Simulation summary

## Hf1 Pd2 Ti1 W2 [Imm2, orthorhombic], +2.25% uniaxial strain along [010]
HSE12s results
computed band gap: 0.00 eV

## Ag2 Hf1 I6 [R-3, rhombohedral], on the lattice of Na2HfI6
DD-r2SCANH results
computed band gap: 3.00 eV

## Al1 Sr2 Zn2 [Immm, orthorhombic]
DFT-r2SCAN results
computed band gap: 0.00 eV

## Lu1 Pb1 [Cmcm, orthorhombic]
DFT-r2SCAN results
computed band gap: 0.00 eV

## Al3 Au4 [I4/mmm, tetragonal], +1.8% shear strain between [110] and [001]
DFT-PBEsol results
computed band gap: 0.00 eV

## O6 Pb2 Ta1 Zr1 [R3m, rhombohedral]
DFT-PBEsol results
computed band gap: 0.00 eV

## Ag1 Al1 S4 Sn1 [I-4, tetragonal]
HISS results
computed band gap: 3.43 eV

## Sr2ZnO2Br2 [C2/m], -0.5% biaxial strain in the (100) plane
B3LYP+SOC results
computed band gap: 5.48 eV

## Cd2 Hg1 S4 Zn1 [P3m1, trigonal]
BLYP results
computed band gap: 0.58 eV

## Al2 N1 P1 [R3m, rhombohedral], at 7.5 GPa
r2SCAN0 results
computed band gap: 1.29 eV

## VCuAl [I4mm], on the lattice of TaCuAl
DFT-HSE06 results
computed band gap: 0.00 eV

## Br4 O4 Ti1 Zr1 [C2, monoclinic]
HSE06+D3(BJ) results
computed band gap: 3.26 eV

## Al7 N3 P2 Sb2 [R3m, rhombohedral]
DFT-HSE06 results
computed band gap: 0.00 eV

## Al1 Nb6 V1 [Pm-3, cubic]
DFT-r2SCAN results
computed band gap: 0.00 eV

## Co1 O2 Sn1 [P6₃/mmc, hexagonal]
DFT-HSE06 results
computed band gap: 0.00 eV

## RbHgInF6 [P312]
HISS+SOC results
computed band gap: 5.83 eV

## Co1 Ni1 Ta4 [I422, tetragonal], +1.5% uniaxial strain along [001]
DFT-HSE06 results
computed band gap: 0.00 eV

## Al1 In2 Pd9 [Immm, orthorhombic], +2.4% biaxial strain in the (001) plane
r2SCAN+SOC results
computed band gap: 0.00 eV

## Lu2 S1 Te1 [R3m, rhombohedral]
HISS results
computed band gap: 0.00 eV

## CoAgSn4 [P4/mmm]
rMS-RPBEl results
computed band gap: 0.00 eV

## hexagonal ZnTe [P6₃mc, hexagonal], +3% uniaxial strain along [0001]
DFT-PBEsol results
computed band gap: 1.07 eV
experiment: ZnTe (P63mc): band gap = 2.3 eV (nanostructure, micro-photoluminescence of single nanowires at room temperature)

## Ge3 Si5 [P-4m2, tetragonal], +3.6% biaxial strain in the (110) plane, other dimensions held
HSE12s results
computed band gap: 0.80 eV

## Ca1 Cs2 Te2 [Ibam, orthorhombic]
DFT (LDA) results
computed band gap: 1.93 eV

## Li3 P1 S1 Se3 [Cm, monoclinic]
evGW@r2SCAN results
computed band gap: 4.30 eV

## RbCdYBr5Cl [P1], -1% uniaxial strain along [001]
DD-PBE0 results
computed band gap: 6.14 eV

## Ag5 Sr1 [P6/mmm, hexagonal], +1.5% biaxial strain in the (11-20) plane
DFT-HSE06 results
computed band gap: 0.00 eV

## Al1 Ga5 P6 [P3m1, trigonal]
DD-RSH-CAM results
computed band gap: 2.33 eV

## Cd1 Co1 Ni1 Pb1 [F-43m, cubic], on the lattice of CdRhNiPb
DFT (LDA) results
computed band gap: 0.00 eV

## ScInTe3 [Cmc21]
CAM-B3LYP results
computed band gap: 3.52 eV

## Al1 In1 P2 [P-4m2, tetragonal]
GW (G₀W₀@r2SCAN) results
computed band gap: 2.37 eV
experiment: Al0.5In0.5P (alloy, F-43m): smallest direct gap = 2.61 eV (film, 6e+17 carriers per cm³, p-type cladding layer in laser structure, photoreflectance)

## In1 S1 [C2/m, monoclinic]
optB88-vdW results
computed band gap: 0.61 eV
experiment: In1 S1 (Pnnm): band gap = 1.9 eV (single crystal, 300 K, optical measurements)

## As1 Ga7 Sb6 [R3m, rhombohedral]
MS1 results
computed band gap: 0.00 eV